{"formula": "Hf₂S₄Se₂V", "sg": "#156", "case": "fixed Mo₂VS₄Se₂ cell", "xc": "HSE06+D3(BJ)", "total magnetic moment per atom [Bohr magnetons per atom]": 0.1}
{"formula": "H₆PdSr", "sg": "#166", "case": "fixed SrNiH₆ cell", "xc": "r2SCAN", "optical absorption threshold at 10 per micron [eV]": 2.662, "reflectance at 589 nm [%]": 22.01, "refractive index at 589 nm": 2.767, "optical constant k at λ = 589 nm": 0.000, "refractive index at 193 nm": 1.498, "optical constant k at λ = 193 nm": 0.938}
{"formula": "MgCoPt2B", "sg": "P4/mmm", "xc": "PBEsol", "remark": "doubtful: the cell is unstable against strain in DFT", "C11 [GPa]": 399.5, "C12 [GPa]": 102.5, "C13 [GPa]": 100.8, "C33 [GPa]": 332.6, "C44 [GPa]": 67.75}
{"formula": "Co₄NiRh₃", "sg": "#6", "xc": "SevenNet-l3i5 (machine-learned potential)", "volume per atom [Å³/atom]": 12}
{"formula": "C₂HgN₂Se₂", "sg": "#12", "case": "at 2 GPa", "xc": "TM", "calculated smallest direct gap [eV]": 2.108}
{"formula": "VTe (vanadium monotelluride)", "sg": "#63", "measured": "VTe (P63/mmc): volume 20.61 Å³/atom (diffraction)", "xc": "PBEsol", "volume per atom [Å³/atom]": 21}
{"formula": "Ag₇F₃₁Zr₆", "sg": "#148", "measured": "a = 14.009, c = 9.79 Å (diffraction)", "xc": "HSE06", "a-axis length [Å]": 14.03, "c-axis lattice parameter [Å]": 9.907, "calculated density [g/cm³]": 5.576, "mean nearest-neighbour distance [Å]": 2.171, "d_min(Ag–first shell) [Å]": 2.479, "longest Ag–neighbour distance in the first coordination sphere [Å]": 3.162}
{"formula": "IrMnRuTi", "sg": "#131", "xc": "MS1", "DOS near EF (about ±0.2 eV) [states/eV per atom]": 0.381, "spin polarization around the Fermi energy [%]": 68.25, "maximum atom-resolved spin moment [μB]": 3.617}
{"formula": "Ir3Pt2Al5", "sg": "P4/mmm", "case": "+1% biaxial strain in the (001) plane", "xc": "PBEsol", "remark": "doubtful", "E_strain [meV atom⁻¹]": 1.948}
{"formula": "CNNbTa", "sg": "#11", "xc": "PBEsol", "calculated energy gap [eV]": 0.0}
{"formula": "TiSiO₄ (titanium orthosilicate)", "sg": "#88", "case": "uniaxial [110] strain of +4.5%", "xc": "PBEsol", "E_strain [meV atom⁻¹]": 13.32, "uniaxial stress (+ tensile, − compressive) [GPa]": 10.31}
{"formula": "Co₂Si₂Zr", "sg": "#139", "case": "uniaxial [100] strain of -3%", "xc": "HSE12s", "DOS near EF (about ±0.2 eV) [states/eV per atom]": 0.278}